Simulation summary

* TiNbAl6 (space group Cmme), at 8 GPa: r2SCAN atomic volume 14.8 Å3/atom
* Ba2TlPCl2 (space group P-6m2): PBEsol atomic volume 33.3 Å3/atom
* Sr4TaVN2O6 (space group Amm2): r2SCAN E_form -2.71 eV per atom
* In4N2AsSb (space group Pmm2): HSE06 theoretical band gap 0.00 eV
* LaTaN2O (space group Fmmm), +1.5% biaxial strain in the (001) plane, other dimensions held: PBE0 theoretical minimum direct band gap 2.232 eV [experimental value: unstrained LaTaN2O (alloy, Imma): band gap = 2.0 eV (optical measurement)]
* ZrPt4Au4 (space group I4/mmm): TASK mean density of states in a window of roughly ±0.2 eV centred on EF 0.220 states/eV per atom
* Pb2ZnS3 (space group Amm2): r2SCAN theoretical minimum direct band gap 1.264 eV
* Y2Cr2C3 (space group C2/m), +2% biaxial strain in the (001) plane: MS-B86bl mean density of states in a window of roughly ±0.2 eV centred on EF 0.669 states/eV per atom, E_strain 8.406 meV per atom, average in-plane stress (σxx + σyy)/2 (tensile > 0) 4.843 GPa
* TiNb3S4Se4 (space group P3m1): HSE06+D3(BJ) mean density of states in a window of roughly ±0.4 eV centred on EF 0.191 states/eV per atom, spin polarization near the Fermi level -51.15 %, largest on-site spin moment 0.566 μ_B
* MgZnSSe (space group P63mc): HSE06 cell parameter a 4.028 Å, cell length c 13.04 Å, ρ_calc 3.637 g cm⁻³, avg. NN distance rNN 2.404 Å
* IrNi8 (space group I4/mmm): r2SCAN net spin moment 0.80 μB/atom
* Rh3NiAl6 (space group Amm2): rev-vdW-DF2 mean density of states in a window of roughly ±0.2 eV centred on EF 0.447 states/eV per atom
* Hf4C3N (space group Cmmm): LDA (remark: doubtful: it includes the strain energy of another functional's geometry) E_form -1.36 eV per atom
* Hf8FeCoZn2 (space group I4/mmm): PBEsol E_form -0.20 eV per atom
* HfWS3Se (space group R3m), on the lattice of TiWS3Se: LDA mean density of states in a window of roughly ±0.2 eV centred on EF 0.216 states/eV per atom
* YScTe4 (space group C2/c): PET-OMAD-S (machine-learned potential) E_form -1.12 eV per atom